Simulation summary

PbCd3Se3Te [Pmm2] (biaxial ε∥ = -3%, (010) plane) was studied in MACE-MPA-0+D3(BJ) (machine-learned potential), where its volume equals 32.4 Å³ per atom. Within HSEsol, CaEuPdPtGe6 [Amm2] is found to have a density of states within about 0.4 eV of the Fermi level of 0.281 states/eV per atom, a spin polarisation near the Fermi level of 2.02 %, a largest spin moment on one atom of 6.942 μB and an energy of mixing from Eu2PdPtGe6 and Ca2PdPtGe6 in the Amm2 structure of 0.218 meV/atom. SrCu2SiS4 [I-42m] (biaxial ε∥ = +2.4%, (001) plane) was studied in PBEsol+D3(BJ)+U, where its calculated band gap equals 1.33 eV. Experiment gives unstrained SrCu2SiS4 (P3121) a band gap of 3.04 eV (powder, 295 K, diffuse reflectance). Within r2SCAN, Cr2CSn [P63/mmc] (remark: doubtful: the run may have ended in a false, metastable or unconverged electronic or spin state) is found to have a volume of 13.0 Å³ per atom. Within rMS-RPBEl, Ti5Si [R32] is found to have a density of states within about 0.2 eV of the Fermi level of 0.867 states/eV per atom. Within PET-MAD-S 1.6 (machine-learned potential), Ga2SbTeSe3 [Cm] (remark: doubtful: the cell and its end members may not have kept one structure) is found to have an energy of mixing from Ga2SbSe4 and Ga2SbTe4 in the I4/m structure of 0.171 meV/atom. ordered Hf0.5Zr0.5Ni2B2 [Cmmm] (sheared by +1.2% between the [001] and [010] axes) was studied in PBEsol (remark: without LO-TO splitting), where its highest zone-center phonon frequency equals 705 cm⁻¹. Within GAM, Al4As3Bi [P-43m] (using the Ga4As3Bi cell parameters) (remark: without LO-TO splitting) is found to have a highest zone-center phonon frequency of 352 cm⁻¹. Within r2SCAN+SOC, CrNi2PtN [P4/mmm] is found to have a net magnetic moment of 0.76 μB per atom. Within PBEsol+D3, Au3BiS4 [I-42m] is found to have a density of states within about 0.2 eV of the Fermi level of 0.627 states/eV per atom. Within LDA, SrYGa [P4/nmm] is found to have a density of states within about 0.2 eV of the Fermi level of 0.628 states/eV per atom. ordered Cs0.75Rb0.25CaAs0.5Sb0.5 [I4mm] was studied in PBEsol, where its shear modulus (Hill average) equals 10.20 GPa, its Young's modulus (Hill average) equals 26.17 GPa, its highest zone-centre vibration of the computed cell equals 232.7 cm⁻¹, its energy of mixing from Cs2Ca2AsSb and Rb2Ca2AsSb in the P4mm structure equals 1.355 meV/atom, its Poisson's ratio (Hill average) equals 0.283 and its longitudinal speed of sound in a polycrystal equals 2.995 km/s.